First-principles data

| Crystal | Space group | System | Method | Remark | Result | lab value |
|---|---|---|---|---|---|---|
| K4In3GaP4 | Pm | - | DFT (r2SCAN) | - | V/N 28.2 Å³/atom | - |
| Pb2PoTe | #123 | - | r²SCAN+rVV10 | - | B0 43 GPa | - |
| Ni3ZnGe2 | #191 | spin-orbit: if heavy | phonons alone in r²SCAN, at 300 K | - | resistivity due to phonon scattering at 300 K, calculated with the r2SCAN functional and any correction for spin-orbit interaction 13.80 μΩ cm; electron mean free path λ at 300 K (r2SCAN, with any SOC correction) 8.8 nm | - |
| NdCrB4 | Cmmm | (131) surface | DFT (r2SCAN) | - | E_surf 2.22 J/m2 | - |
| MgZnO2 | P-4m2 | - | hybrid DFT (HSE06) | - | formation energy from the elements -2.11 eV per atom | - |
| TlCoTe2 | #164 | (01-13) slab | DFT (r2SCAN) | - | work function 4.16 eV | - |
| Zr8Tc | #12 | - | DFT (r2SCAN) | - | V/N 22.2 Å³/atom | - |
| Sb4Se5S | R3m | temperature: 600, bands: hse06, carriers: holes, doping: 19 | r²SCAN's bands fitted to HSE06's (with spin-orbit coupling) | - | energy gap Eg of the band structure used, at the HSE06+SOC level 0.33 eV | - |
| Pb2FeRuO6 | #107 | (110) slab | DFT (r2SCAN) | - | E_vac − E_VBM 4.96 eV | - |
| Ti5Ge2N8 | #65 | - | r²SCAN, from the optical spectrum | - | free-carrier plasma energy 3.57 eV | - |
| HoCo2NiB2 | #65 | - | DFT (r2SCAN) | 4f moments left out | magnetic moment 0.00 Bohr magnetons per atom | - |
| X2-Lu2SiO5 | - | - | hybrid DFT (HSE06) | - | calculated Eg (direct) 6.25 eV; calculated SOC-corrected band gap 6.24 eV | optical gap 6.6 eV (8 K) |
| ZrTi6N7 | #148 | spin-orbit: if heavy | r²SCAN with the coupling to phonons | - | γ (r2SCAN, with SOC correction if any) 17.88 mJ/(mol K²) | - |
| BaMgZnS3 | Pmn21 | - | DFT (r2SCAN) | - | total (electronic + ionic) dielectric constant 10.8 | - |
| NaLaFe6Pd2Sb24 | #148 | - | DFT (PBEsol) | - | V/N 22.3 Å³/atom | - |
| LiBe | Fd-3m | - | phonons alone in r²SCAN, at 300 K | - | electron λ_mfp (300 K, r2SCAN) 9.4 nm | - |